K2CuIrH6 (P-3m1) / DFT (PBEsol) / mean high-frequency relative permittivity 3.919 / static refractive index n(0) averaged over directions 1.980
HgBe4Se4Te (Imm2) / LAK / harmonic mean of the directional hole effective masses 0.427 m₀
sodium zinc arsenate (NaZnAsO4) (I-4) / SevenNet-l3i5 (machine-learned potential) / formation energy -1.5 eV per atom
stibnite antimony sulfide / r²SCAN+D3(BJ) / lattice parameter a 11.46 Å / b-axis length 3.838 Å / lattice constant c 11.19 Å / calculated density 4.587 g/cm^3 / avg. NN distance rNN 2.503 Å / avg. NN distance (S) 2.509 Å [experiment: a = 11.311, b = 3.836, c = 11.229 Å (diffraction, on the paper's own axes), density = 4.63 g/cm³ (stibnite, specific gravity of mineral)]